Simulation summary

Calculations on monoclinic Al8N4AsP3 [#8] (uniaxial strain ε = +2.25% along [010]) with HSE06 yield a calculated minimum direct band gap of 0.883 eV, an energy difference ΔE with respect to the unstrained lattice of 4.533 meV per atom and a tension-positive uniaxial stress of 4.323 GPa.
Calculations on orthorhombic In3GaTe4 [#47] (uniaxial strain ε = -2.4% along [010]) with PBEsol yield a density of states within about 0.2 eV of the Fermi energy of 0.427 states/eV per atom, an energy difference ΔE with respect to the unstrained lattice of 3.555 meV per atom and a tension-positive uniaxial stress of -1.990 GPa.
Calculations on cubic Au2CuSn [#225] with PBEsol yield an enthalpy of formation of -0.01 eV/atom.
With MGGAC, we obtain for monoclinic Ba2La2O5 [#14] a calculated electronic band gap of 4.49 eV.
Calculations on monoclinic C10H12N2 [#14] (at a pressure of 0.5 GPa) with r2SCAN+D3(BJ) yield a distance from H to its farthest first-shell neighbor of 1.095 angstrom and a volume change of -3.813 %.
With HSE06, we obtain for rhombohedral LiSc4Ru2 [#166] a calculated electronic band gap of 0.00 eV.
Calculations on orthorhombic Be2STe [#26] with MACE-MPA-0 (machine-learned potential) yield an enthalpy of formation of -0.61 eV/atom.
Calculations on FeB-type MnB (under biaxial strain of +1.5% in the (010) plane) with r2SCAN yield a total magnetic moment per atom of 1.07 Bohr magnetons per atom. In experiments on unstrained MnB (Pnma), the saturation moment per atom is 0.96 μB (0 K).
Calculations on monoclinic Pb2MgMoO6 [#12] with PBEsol yield an optical absorption threshold at 10 per micron of 2.207 eV, a reflectance R at λ = 589 nm of 32.83 %, a refractive index at 589 nm of 3.665, a refractive index at 193 nm of 2.112 and an absorption index k at 193 nm of 1.589.
Calculations on triclinic CuWO4 (uniaxial strain ε = +1% along [001]) with PET-OMAD-S (machine-learned potential) yield a mean atomic volume of 11.1 Å3/atom. As measured, unstrained CuWO4 (P-1) has a volume of 11.02 Å³/atom (diffraction).
Calculations on orthorhombic NaC [#71] with PBEsol yield an enthalpy of formation of 0.29 eV/atom. When Na2C2 (I41/acd) is measured, the formation enthalpy is 17.18 kJ/mol, or 0.04451 eV/atom (298 K).
Calculations on cubic LaFeO3 [#221] with r2SCAN yield a total magnetic moment per atom of 0.85 Bohr magnetons per atom. In experiments on LaFeO3 (orthorhombic perovskite, Pnma), the saturation moment per atom is 0.0088 μB (single crystal, in a saturating field, weak ferromagnetic moment of canted antiferromagnet).
With PBEsol, we obtain for monoclinic CuV2Se4 [#12] a mean atomic volume of 17.1 Å3/atom.
With PET-OMAD-S (machine-learned potential), we obtain for tetragonal Mg2Pb2SnSe5 [#139] a second-order elastic constant C44 of 6.15 GPa and a ν (Hill average) of 0.330.
With r2SCAN, we obtain for orthorhombic TbOF [#67] (remark: doubtful: the cell isn't fully relaxed) a maximum site-projected spin moment of 5.827 Bohr magnetons.
With r2SCAN+D3(BJ), we obtain for cubic Xe [#229] (at a pressure of 1 GPa) a calculated minimum direct band gap of 7.021 eV. Experiment gives Xe (Fm-3m) at ambient pressure a band gap of 9.3 eV (exciton series limit in absorption and reflection).
Calculations on rhombohedral Ag2O [#166] (under biaxial strain of +2.4% in the (0001) plane) with PBEsol yield a density of states within about 0.2 eV of the Fermi energy of 0.669 states/eV per atom, an energy difference ΔE with respect to the unstrained lattice of 3.854 meV per atom and an average in-plane stress (tensile positive) of 1.995 GPa.
With PBEsol+U+SOC, we obtain for tetragonal CeY2In3 [#123] a density of states within about 0.2 eV of the Fermi energy of 1.658 states/eV per atom, a maximum site-projected spin moment of 0.639 Bohr magnetons and a maximum magnitude of the site-projected orbital moment of 0.483 Bohr magnetons.
Calculations on cubic La3RuSn [#221] with PET-OMat-S (machine-learned potential) yield a longitudinal wave speed cL in a polycrystal of 3.407 km s⁻¹, a shear sound speed (polycrystalline) of 1.736 km s⁻¹ and an elastic Debye temperature θD of 181.5 K.
Calculations on Hf2VS4Te2 [P3m1] with rev-vdW-DF2 yield a density of states within about 0.2 eV of the Fermi energy of 0.397 states/eV per atom, a spin polarisation near the Fermi level of 53.42 % and a maximum site-projected spin moment of 1.277 Bohr magnetons.
Calculations on Lu2WMo [P4mm] (-3% biaxial strain in the (100) plane) with r2SCAN yield a mean atomic volume of 20.6 Å3/atom.
Calculations on SnGeTe3 [P-31m] with r2SCAN+rVV10 yield a cell length a of 7.165 angstrom, a lattice constant c of 7.163 angstrom, a mass density of 5.987 g cm⁻³, a mean nearest-neighbour distance of 2.655 angstrom, a smallest first-neighbour distance of tin of 3.089 angstrom and a distance from Sn to its farthest first-shell neighbor of 3.089 angstrom.
With HSE06+D3(BJ), we obtain for monoclinic C8H4Cl2N2 [#15] (at a pressure of 2 GPa) a calculated minimum direct band gap of 3.356 eV and a hole effective mass (harmonic mean over directions) of 1.420 m0.
Calculations on triclinic C20H16Br4FeS8Se8 [#2] with SOGGA yield a calculated electronic band gap of 0.00 eV.
With PBEsol, we obtain for orthorhombic CoPt6Cu5 [#71] an enthalpy of formation of -0.10 eV/atom.
With HSE06, we obtain for AuAgS4 [P2/c] (+2% biaxial strain in the (001) plane) a calculated electronic band gap of 1.25 eV.
With HSE06+D3, we obtain for monoclinic C7H4F2Se [#11] a cell length a of 4.128 angstrom, a b-axis length of 12.85 angstrom, a lattice constant c of 7.385 angstrom, a mass density of 1.741 g cm⁻³, a mean nearest-neighbour distance of 1.234 angstrom and a conventional unit cell angle β of 93.37 °.
With HSE06, we obtain for tetragonal Zr2PtNi3Si4 [#115] a B0 of 192 GPa.
With PET-OMat-S (machine-learned potential), we obtain for rhombohedral Cd3Hg5Se4Te4 [#160] an enthalpy of formation of -0.30 eV/atom.
With OFR2, we obtain for LaCuIn [P63/mmc] a density of states within about 0.2 eV of the Fermi energy of 1.007 states/eV per atom.
Calculations on cubic MgGa3 [#221] with PET-OMat-S (machine-learned potential) (remark: without LO-TO splitting) yield a maximum zone-center phonon frequency (no LO-TO splitting) of 205 cm-1.
Calculations on trigonal Na3CrCl6 [#163] with LDA yield a calculated electronic band gap of 1.61 eV.